First-principles data

## rutile HfO2 [P42/mnm], (001) surface, 8.0 Å film
DFT-PBEsol results
ionization potential: 5.23 eV

## TaAsBr [R3m], atomically thin sheet, 1-layer
PBE+D3(BJ) results
mean distance to the nearest neighbour: 2.612 Å
height between the outermost atoms: 3.463 Å
lattice constant a: 3.454 Å

## Al4PAs2Sb (11-20) [R3m], thickness t = 10.2 Å
HSEsol results
electron affinity: 4.47 eV

## Ru2Pt (010) [Immm], thickness t = 9.6 Å
BLYP results
remark: doubtful: it includes the strain energy of another functional's geometry
surface energy: 2.16 J/m2

## HfZr2TiO8 [P-42m], yttrium dopant on a zirconium site, 1-in-4 replacement
DFT-PBEsol results
substitution energy: 1.99 eV

## HfSTe [P3m1], atomically thin sheet, 2 monolayers
PBE+D3(BJ) results
cleavage energy: 0.45 J/m2

## SnSb2S2Te2 [R3m], atomically thin sheet, 1-layer
DFT (LDA) results
remark: doubtful
electron affinity: 4.92 eV

## SnP [P-3m1], (11-20) surface, 6.2 Å film
DFT-PBE results
work function: 4.36 eV

## CdHgS2 [P3m1], (11-20) surface, 8.3 Å film
DFT-PBEsol results
ionization potential: 5.89 eV

## Al3InN4 (010) [Cm], thickness t = 4.8 Å
MACE-MPA-0 (machine-learned potential) results
surface energy: 1.81 J/m2

## MoW2O9 [Cmmm]
DFT-PBEsol results
remark: doubtful: it includes the strain energy of another functional's geometry
energy of mixing from WO3 and MoO3 in the P6/mmm structure: 0.988 meV/atom

## RbLaS2 [R-3m], neutral Rb vacancy, under -2% of biaxial strain in the (0001) plane, 28-atom cell, from the pure elements
SevenNet-0 (machine-learned potential) results
formation energy: 2.19 eV

## beta-FeB
SevenNet-l3i5 (machine-learned potential) results
volume: 8.0 Å³/atom
observed: volume 8.23 Å³/atom (300 K, diffraction)

## AuAlSb4O12 [P2/m], neutral aluminum antisite on the antimony site (site 1 of 2), 36 atoms per supercell
DFT-PBE results
density of states within about 0.4 eV of the Fermi level: 0.131 states/eV per atom

## MnP-type NiSi [Pnma], (001) surface, 8.4 Å film
DFT-PBE results
mean distance to the nearest neighbour: 2.284 Å
distance between the film's outermost nuclei: 7.176 Å
shortest distance between two atoms: 2.262 Å

## Si5C3Ge2 [Cm]
DFT-PBEsol results
remark: doubtful: it relaxed to a cell whose proportions differ from the given one's by over 8%
volume: 13.6 Å³/atom

## HfZrC2 [P4/mmm], oxygen dopant on a carbon site (next to 2 Hf and 4 Zr), dopant: O, 6.25%
DFT-r2SCAN results
density of states within about 0.4 eV of the Fermi level: 0.154 states/eV per atom

## LaRhSi3 (100) [I4mm], thickness t = 6.4 Å
DFT-PBEsol results
work function: 3.78 eV

## Ga3AlSb4 [Cm]
DFT-PBE results
lattice constant a: 14.57 Å
lattice constant b: 4.402 Å
lattice constant c: 7.610 Å
density: 4.996 g/cm³
mean distance to the nearest neighbour: 2.691 Å
β of the conventional cell: 100.1 °

## Mg4ZnO5 (100) [C2/m], thickness t = 4.3 Å
r2SCAN+rVV10 results
remark: doubtful: it includes the strain energy of another functional's geometry
surface energy: 3.39 J/m2

## AlFe2Co3 [P-3m1]
DFT-PBEsol results
calculated band gap: 0.00 eV

## Nb4TiN5 [I4/mmm]
PET-MAD-S 1.6 (machine-learned potential) results
formation energy: -1.35 eV/atom

## Sc2BiSbSe4Te2 [Cm], atomically thin sheet, 1-layer
PBE+D3(BJ) results
remark: doubtful
ionization potential: 4.53 eV

## HfSSe [P-3m1], atomically thin sheet, 1-layer
DFT-PBE results
remark: doubtful: it includes the strain energy of another functional's geometry
formation energy: -1.52 eV/atom

## MoN [P63/mmc], W substituting for Mo (site 1 of 2), 6.25% W
DFT (LDA) results
density of states within about 0.4 eV of the Fermi level: 0.401 states/eV per atom

## In3Al2As4Sb [Cm], neutral vacancy on the indium sublattice (site 2 of 3), 30-atom supercell, referenced to the pure elements
DFT-PBEsol results
formation energy: 2.56 eV

## Mg2GeSiN4 [P21], neutral Mg vacancy (site 1 of 2), 32-atom cell
DFT (LDA) results
net spin moment of the cell: 2 μB
largest spin moment on one atom: 0.278 μB

## wurtzite CdS (11-20) [P63mc], thickness t = 10.5 Å
PW91 results
ionization potential: 6.12 eV
observed: CdS (P63mc): ionisation energy 7.21 eV

## YAlO3 [Imma], Cd substituting for Y, 1 in 8
PET-MAD-S 1.6+D3(BJ) (machine-learned potential) results
substitution energy: 7.33 eV

## Mg3Zn2O5 [C2/m]
DFT-PBEsol results
lowest optical phonon at the zone centre (negative if imaginary): 135.9 cm⁻¹

## NaLiTaNbO6 [R3], neutral Li-on-Na antisite, 40-atom cell, from the pure elements
MACE-MPA-0+D3(BJ) (machine-learned potential) results
formation energy: -0.27 eV

## L10 PdNi [P4/mmm]
DFT-PBEsol results
remark: without LO-TO splitting
highest zone-center phonon: 256 cm-1